We ran DFT-r2SCAN on ErInZn (space group P63mc) and found that its K_0 is 74 GPa. When CsLa3Se2Te (space group P4/nmm) is calculated with r2SCAN+rVV10, the heat of formation is -1.76 eV per atom. We ran DFT-PBEsol on the (110) face of Al7Ru5Y (space group Imm2) and found that its γ_surf is 2.02 J/m². We ran PBE0 on CuF32Pa4Tl11 (space group Pm) and found that its atomic volume is 20.0 Å3/atom. We ran DFT-r2SCAN on the (001) face of F5KNaOSb (space group P4212) and found that its IP is 7.89 eV. We ran r2SCAN+rVV10 on KNZn (space group I4/mmm) and found that its heat of formation is -0.10 eV per atom. Experimentally, Ag (Fm-3m) has a density of 10.5 g/cm³ (pure) and a cohesive energy of 284.9 kJ/mol (enthalpy of atomisation). We ran r2SCAN+rVV10 on Ag (elemental silver) (space group C2/m) (no spin) and found that its calculated density is 9.55 g/cm^3, its atomization energy per atom is 3.08 eV per atom and its DOS at E_F is 0.25 per eV per atom. When As2Li8Se3Zn2 (space group R-3m) is calculated with r2SCAN+rVV10, the heat of formation is -1.08 eV per atom. We ran r2SCAN0 on Ba26TmO26N (space group I4mm) and found that its calculated density is 6.17 g/cm^3 and its formation energy ΔE_cp relative to the most competing phases is 29 meV per atom. When Pd2S3 (space group Pmmn) is calculated with r2SCAN+rVV10, the net magnetic moment μ is 0.00 μB per atom. We ran r2SCAN+rVV10 on As7BaCs7S16Si (space group P1) and found that its heat of formation is -0.90 eV per atom. When CoGe2Rh (space group Pmn21) is calculated with DFT (LDA), the heat of formation is -0.42 eV per atom. We ran DFT-HSE06 on B3C3Lu (space group P-62m) and found that its computed E_g (direct) is 1.64 eV and its bandgap calculated with spin–orbit coupling (SOC) is 1.05 eV. When the (110) face of Ga2NTa3 (space group P4132) is calculated with DFT-r2SCAN, the work function is 4.24 eV. We ran DFT-r2SCAN on the (11-23) face of OsW3Zr2 (space group R-3m) and found that its γ_surf is 3.01 J/m². We ran DFT-r2SCAN on Ge6NiSc2 (space group Cmce) and found that its calculated density is 6.19 g/cm^3, its formation energy ΔE_cp relative to the most competing phases is 3 meV per atom, its atomization energy per atom is 4.48 eV per atom and its DOS at E_F is 0.21 per eV per atom. When interstitial O in Sr6Fe4O13 (space group Cmmm) is calculated with r2SCAN+U, the effective volume of one added oxygen atom is -4.4 Å³. We ran DFT-r2SCAN on O7TeZr2 (space group P21/c) and found that its computed E_g (direct) is 2.69 eV. When Pd6Te (space group R-3m) is calculated with DFT-r2SCAN, the calculated density is 11.43 g/cm^3, the formation energy ΔE_cp relative to the most competing phases is 43 meV per atom, the atomization energy per atom is 3.97 eV per atom and the DOS at E_F is 0.67 per eV per atom. When the (110) face of Be31C16Cr (space group I-43m) is calculated with DFT-r2SCAN, the γ_surf is 1.97 J/m². In experiments on Sr2YRuO6 (P21/c), the ordered moment is 1.85 μB (for Ru, at a low temperature). When double perovskite strontium yttrium ruthenate is calculated with DFT-r2SCAN, the maximum local magnetic moment is 1.60 μB, the magnetisation μ_0M is 0.00 T and the magnetic energy difference ΔE = E_other − E_FM (lowest-energy other order) is -36 meV per magnetic atom. We ran DFT-r2SCAN on the (010) face of GeMn5 (space group Cmmm) and found that its γ_surf is 1.58 J/m². When a dilute Cu solute in MoNTa (space group P4/nmm) is calculated with DFT-r2SCAN, the Cu solution enthalpy is 1.09 eV, the Cu solution enthalpy at saturation is 1.09 eV, the Cu impurity relaxation volume Ω_rel is 0.0 Å³ and the solution enthalpy difference (at saturation minus from the element) is 0.00 eV. Measurements on BaAl2O4 (P63) find a density of 3.99 g/cm³. When BaAl2O4 (barium monoaluminate) (space group P-31m) is calculated with DFT-r2SCAN, the calculated density is 4.18 g/cm^3, the formation energy ΔE_cp relative to the most competing phases is 10 meV per atom and the atomization energy per atom is 6.26 eV per atom.